Calculated properties

According to MS0, C (carbon) in Fd3̄m (+1.2% uniaxial strain along [111]) has a volume per atom of 5.7 Å³/atom. As measured, unstrained C (Fd-3m) has a volume of 5.67 Å³/atom (diffraction). At the GGA-PBEsol level, Zn₅AgSi in P4/mmm shows a volume per atom of 15.4 Å³/atom. At the GGA-PBEsol level, orthorhombic CsPbBr3 in Pnma (+0.8% uniaxial strain along [010]) shows a volume per atom of 36.8 Å³/atom. Experiment gives unstrained CsPbBr3 (Pnma) a volume of 39.66 Å³/atom (293 K, diffraction). According to r2SCAN+SOC, NaCaLaBr₆ in P3 has a volume per atom of 28.3 Å³/atom. At the GGA-PBEsol level, TiTa₃Nb₂C₆ in P3m1 shows a volume per atom of 10.8 Å³/atom. According to GGA-PBEsol, HfTe in I4₁md has a volume per atom of 23.1 Å³/atom. According to r2SCAN meta-GGA, ordered Hg₀.₅Zn₀.₅S in Pna2₁ (+2% biaxial strain in the (001) plane) has a volume per atom of 23.1 Å³/atom. According to bond-order (force field), ordered CdSe₀.₂₅Te₀.₇₅ in Pm has a volume per atom of 32.3 Å³/atom. According to GGA-PBEsol, ordered SrZn₂Al₀.₅In₀.₅Si in C2 has a volume per atom of 19.8 Å³/atom. At the r2SCAN meta-GGA level, BeZnO₂ in I4̄2d (+1.5% biaxial strain in the (100) plane) shows a volume per atom of 9.1 Å³/atom. According to WC, RbScO₂ in P6₃/mmc has a volume per atom of 14.4 Å³/atom. Experiment gives it a volume of 14.63 Å³/atom (diffraction). According to PET-MAD-S 1.6 (machine-learned potential), CsKScBiTe₄ in P2/m has a volume per atom of 36.8 Å³/atom. At the DFT-LDA level, Hf₃TaC₄ in Cmmm shows a volume per atom of 11.7 Å³/atom. At the BEEF-vdW level, ordered BaHf₀.₅Zr₀.₅O₃ in Fm3̄m shows a volume per atom of 15.0 Å³/atom. According to HISS, AlB2-type yttrium diboride has a volume per atom of 12.0 Å³/atom. Experimentally, it has a volume of 12.12 Å³/atom (diffraction). According to GGA-PBEsol, NaBaTeF in P4/nmm has a volume per atom of 26.7 Å³/atom. According to SG4, Zr2Au2GaAl in P-6m2 has a volume per atom of 17.8 Å³/atom. At the PBE0 level, MoBr₃ (molybdenum tribromide) in R3̄c (remark: not the ground state) shows a volume per atom of 27.1 Å³/atom. Experimentally, MoBr3 (Pmmn) has a volume of 28.70 Å³/atom (298 K, diffraction). At the r2SCAN+rVV10 level, zinc-blende beryllium telluride shows a volume per atom of 22.5 Å³/atom. At the PET-OMat-S (machine-learned potential) level, ordered Al₀.₅Ga₀.₅N in P4̄m2 (4 + 4 superlattice) shows a volume per atom of 11.2 Å³/atom. At the GGA-PBEsol level, Ca₂Zn₃Al in Cm shows a volume per atom of 20.6 Å³/atom. At the HSE06 hybrid DFT level, Y₆BiO₁₂ in R3̄ (-1.5% biaxial strain in the (11-20) plane) shows a volume per atom of 13.6 Å³/atom. At the SCAN+rVV10 level, CaBO₃ in P1 shows a volume per atom of 11.8 Å³/atom. According to r2SCAN+D3(BJ), ordered SiS₀.₅Te₀.₅Se in Cm has a volume per atom of 29.6 Å³/atom. According to PET-MAD-S 1.6 (machine-learned potential), FrCsAt₂ in P4/mmm (+1.6% biaxial strain in the (001) plane) has a volume per atom of 60.1 Å³/atom. According to rigid-ion Morse (force field), SrTiO₃ (STO) in R3̄ (-1.5% biaxial strain in the (10-10) plane) has a volume per atom of 13.4 Å³/atom. Experimentally, unstrained SrTiO3 (Pm-3m) has a volume of 11.91 Å³/atom (diffraction). At the GGA-PBEsol level, YNi₂Zn₄ in I4/mmm shows a volume per atom of 14.2 Å³/atom. According to HSE12s, Mg₂Er in Fd3̄m (remark: doubtful) has a volume per atom of 25.9 Å³/atom. Experimentally, Mg2Er (P63/mmc) has a volume of 25.20 Å³/atom (diffraction). At the AM05+U level, CdBe3S2Te2 in Pm shows a volume per atom of 20.7 Å³/atom. At the optPBE-vdW level, SnHgSe₂ in Pmmn shows a volume per atom of 29.7 Å³/atom. According to GGA-PBEsol, KZrO₃ in C2/m has a volume per atom of 14.3 Å³/atom. At the MACE-MPA-0 (machine-learned potential) level, ordered AgBSe₀.₅Te₁.₅ in C2 shows a volume per atom of 23.4 Å³/atom.